Formula & Space group & Case & observed & Functional & Remark & Result \\
\hline
ordered GaTe0.5Se0.5 & R3m, rhombohedral & with -1% equibiaxial strain parallel to (0001) in the ordered crystal's frame & GaTe0.5Se0.5 (alloy, monoclinic, C2/m): band gap = 1.8 eV (nanostructure, photoluminescence) & PBEsol+D3 & - & theoretical largest energy gap near the Fermi level 0.444 eV; theoretical energy separation between the highest filled and lowest empty states 0.444 eV \\
(11-20) delafossite LaCuO2 surface & R-3m, rhombohedral & 7.6 Å slab & - & HSE06 & - & IP 4.75 eV \\
ordered WS1.5Se0.5 & Cm, monoclinic & ultrathin sheet, 3L & - & PBE+D3(BJ) & - & cleavage energy 0.61 J/m² \\
In5AlAs6 & P1, triclinic & P substitutional on As (P(As)) (site 4 of 6), on 1 of 12 sublattice sites & - & r2SCAN & - & a 4.255 Å; unit-cell parameter b 7.371 Å; unit-cell edge length c 11.25 Å; mean dopant–neighbour distance over the 4 closest atoms 2.545 Å; per-atom volume change ΔV/V_0 -0.828 % \\
ZrTiN2O & Cc, monoclinic & neutral Ti on the Zr site (Ti(Zr)), relative to the pure elements, supercell of 30 atoms & - & PBE & - & formation enthalpy 0.97 eV \\
ordered In0.5Ga0.5As & P3m1, trigonal & neutral In on the Ga site (In(Ga)), 36-site supercell & - & PBE+D4 & - & theoretical energy separation between the highest filled and lowest empty states 0.000 eV \\
(0001) AlGaO3 surface & R-3, rhombohedral & 13.3 Å slab & AlGaO3 (alloy, R-3c): band gap = 6.45 eV (film, XPS energy-loss onset) & PBEsol & - & theoretical VBM–CBM gap 3.75 eV \\
Pb2SnSe2Te & I4/mmm, tetragonal & - & - & r2SCAN & doubtful: it includes the strain energy of another functional's geometry & enthalpy of formation -0.52 eV per atom \\
Sb2SeTe2 & R3m & - & - & PBE+D3(BJ) & - & a 4.195 Å; unit-cell edge length c 29.06 Å; mass density 6.498 g/cm^3; mean NN distance 2.953 Å; mean interlayer distance 9.687 Å \\
Ga2Al2SiO8 & C2/m & - & - & MACE-MPA-0 (machine-learned potential) & - & lowest optical phonon frequency at Γ (imaginary shown as negative) 110.8 cm-1 \\
In2CO & R3m & (11-20) surface, 5.5 Å film & - & PBE & doubtful & workfunction 4.69 eV \\
(001) rock-salt barium selenide surface & Fm-3m, cubic & 16.4 Å slab & - & WC & doubtful: it includes the strain energy of another functional's geometry & E_surf 0.32 J/m² \\